{"formula": "trigonal ordered In0.75Al0.25As0.5Sb0.5(11-20) surface", "sg": "P3m1", "case": "6.6 Å film", "xc": "HISS+SOC", "E_vac − E_CBM [eV]": 4.1}
{"formula": "In5NAsPSb2", "sg": "Pm", "xc": "TM", "remark": "doubtful: it includes the strain energy of another functional's geometry", "enthalpy of mixing ΔH_mix from the R3m end members In5NP2Sb2 and In5NAs2Sb2 [meV per atom]": 0.375}
{"formula": "cobalt", "case": "thin (0001)-oriented layer, about 15 Å thick, with Cu for the outermost Co", "xc": "r2SCAN", "N(E) within ~0.2 eV of E_F [states/eV per atom]": 0.741, "largest atomic spin magnetic moment [μ_B]": 1.984}
{"formula": "tetragonal Co2ZrSi2", "sg": "I4/mmm", "case": "Sr(Zr) defect, 1 in 5", "xc": "PBEsol", "N(E) within ~0.4 eV of E_F [states/eV per atom]": 0.579}
{"formula": "monoclinic ordered BeHg0.5Zn0.5S2", "sg": "Cm", "xc": "HSE06", "calculated electronic band gap [eV]": 2.8}
{"formula": "ε-Ti2N", "sg": "P42/mnm", "case": "K substituting for Ti, 1 in 16", "xc": "optB88-vdW", "N(E) within ~0.4 eV of E_F [states/eV per atom]": 0.657}
{"formula": "Ca3ZnAl3Sn2", "sg": "P-62m", "xc": "LDA", "N(E) within ~0.2 eV of E_F [states/eV per atom]": 0.389}
{"formula": "tetragonal cesium tellurate", "sg": "I4/mmm", "xc": "HSE06", "calculated electronic band gap [eV]": 2.6}
{"formula": "monoclinic CoPt7Ge4", "sg": "Pm", "xc": "PBEsol", "remark": "doubtful: it relaxed to a cell whose proportions differ from the given one's by over 8%", "N(E) within ~0.4 eV of E_F [states/eV per atom]": 0.389, "enthalpy of mixing ΔH_mix from the Pnma end members Co2Ge and Pt2Ge [meV per atom]": 36.68}
{"formula": "orthorhombic TaFeSi", "sg": "Pnma", "case": "W(Ta) defect, 1 in 8", "xc": "PBEsol", "N(E) within ~0.4 eV of E_F [states/eV per atom]": 0.725}
{"formula": "orthorhombic Zr2Ag2InSn3", "sg": "Fmmm", "xc": "r2SCAN+rVV10", "calculated electronic band gap [eV]": 0.0}
{"formula": "β-Y2Si2O7", "sg": "C2/m", "case": "Mo substituting for Y, 1 in 6", "xc": "PBEsol", "ΔE_sub [eV]": 6.8}
{"formula": "TaMoN2", "sg": "P-3m1", "case": "(11-20) surface, 8.6 Å film", "xc": "mBEEF", "remark": "doubtful: it includes the strain energy of another functional's geometry", "surface energy γ [J m-2]": 2.3}
{"formula": "cubic Ti3Ga(111) surface", "sg": "Pm-3m", "case": "11.5 Å film", "xc": "PET-MAD-S 1.6 (machine-learned potential)", "surface energy γ [J m-2]": 2.0}
{"formula": "tetragonal Au5Ag4Zn(110) surface", "sg": "P4/mmm", "case": "8.1 Å film", "xc": "PBEsol", "remark": "doubtful", "N(E) within ~0.2 eV of E_F [states/eV per atom]": 0.284}
{"formula": "orthorhombic ordered BaScCuTe0.5Se2.5", "sg": "Amm2", "xc": "r2SCAN", "⟨d_NN⟩ for Se [Å]": 2.442}
{"formula": "hexagonal FePt3(10-11) surface", "sg": "P6_3/mmc", "case": "9.7 Å film", "xc": "TASK", "N(E) within ~0.2 eV of E_F [states/eV per atom]": 0.725, "DOS spin polarization near E_F [%]": -19.86, "largest atomic spin magnetic moment [μ_B]": 3.670}
{"formula": "CaCu4Zn2", "sg": "I4/mmm", "xc": "r2SCAN", "N(E) within ~0.2 eV of E_F [states/eV per atom]": 0.335}
{"formula": "rhombohedral chromium aluminum carbide(11-20) surface", "sg": "R-3m", "case": "8.4 Å film", "xc": "PBEsol", "N(E) within ~0.2 eV of E_F [states/eV per atom]": 0.832, "DOS spin polarization near E_F [%]": 18.83, "largest atomic spin magnetic moment [μ_B]": 2.038}
{"formula": "hexagonal Hf5Ge4", "sg": "P6_3/mcm", "case": "V(Hf)[0] defect (8-fold site), 36-atom cell", "xc": "r2SCAN", "N(E) within ~0.4 eV of E_F [states/eV per atom]": 0.419}
{"formula": "monoclinic La3GeSe2", "sg": "C2/m", "xc": "HSE12s", "N(E) within ~0.4 eV of E_F [states/eV per atom]": 0.289}
{"formula": "tetragonal Ta4N5(100) surface", "sg": "I4/m", "case": "3.4 Å film", "xc": "r2SCAN", "N(E) within ~0.2 eV of E_F [states/eV per atom]": 0.264}
{"formula": "rhombohedral Ti2PdN", "sg": "R-3m", "case": "V(Pd)[0] defect, 28-atom cell", "xc": "PBEsol", "remark": "doubtful: the average over energy may be far from the value at the Fermi level itself, and can even change the other way", "N(E) within ~0.4 eV of E_F [states/eV per atom]": 0.700}
{"formula": "hexagonal W2TiMoTe8", "sg": "P-6m2", "case": "Te(i)[0] defect, 36-atom cell, from the pure elements", "xc": "rVV10", "remark": "doubtful: the cells may differ in a second way, such as a distortion that only some of them made, so their differences needn't come from the stated change", "formation energy [eV]": 1.8}
{"formula": "Pd5ZnP", "sg": "P4/mmm", "case": "Cl substituting for P, 1 in 4", "xc": "vdW-DF2", "remark": "doubtful: it includes the strain energy of another functional's geometry", "ΔE_sub [eV]": 1.9}
{"formula": "monoclinic AgCd2GaSe4(010) surface", "sg": "Cm", "case": "6.3 Å film", "xc": "HSE06", "calculated electronic band gap [eV]": 2.2, "expt.": "bulk AgCd2GaSe4 (phase not stated): band gap = 1.7 eV (293 K, approximate value)"}
{"formula": "orthorhombic strontium scandate", "sg": "Cmcm", "case": "V(O)[0] defect (next to 4 Sc), 42-atom cell, from the pure elements", "xc": "BLYP", "remark": "doubtful: it includes the strain energy of another functional's geometry", "formation energy [eV]": 6.8}
{"formula": "orthorhombic Hf3Ti2C2N3", "sg": "Imm2", "xc": "PBEsol", "N(E) within ~0.2 eV of E_F [states/eV per atom]": 0.302, "Voigt–Reuss–Hill shear modulus [GPa]": 189.5, "aggregate Young's modulus Y (VRH) [GPa]": 460.2, "Poisson's ratio (Voigt–Reuss–Hill average)": 0.215, "longitudinal sound velocity v_l (polycrystalline) [km s⁻¹]": 7.018, "transverse acoustic velocity v_T in polycrystalline form [km s⁻¹]": 4.231, "expt.": "Hf3Ti2C2N3 (alloy, Fm-3m): Poisson's ratio = 0.2 (sound velocity)"}
{"formula": "orthorhombic Ag3Au5Ga6", "sg": "Amm2", "xc": "N12", "remark": "doubtful: it includes the strain energy of another functional's geometry", "enthalpy of mixing ΔH_mix from the I4mm end members Ag4Ga3 and Au4Ga3 [meV per atom]": -16.05}
{"formula": "Au2Zn3", "sg": "P-3m1", "case": "Pd substituting for Au, 1 in 18", "xc": "r2SCAN", "N(E) within ~0.4 eV of E_F [states/eV per atom]": 0.329}
{"formula": "rhombohedral Ca2Pd6Si(0001) surface", "sg": "R-3m", "case": "10.1 Å film", "xc": "HISS", "remark": "doubtful: it includes the strain energy of another functional's geometry", "surface energy γ [J m-2]": 1.2}
{"formula": "hexagonal Zr6MnBi2", "sg": "P-62m", "xc": "LDA", "calculated electronic band gap [eV]": 0.0}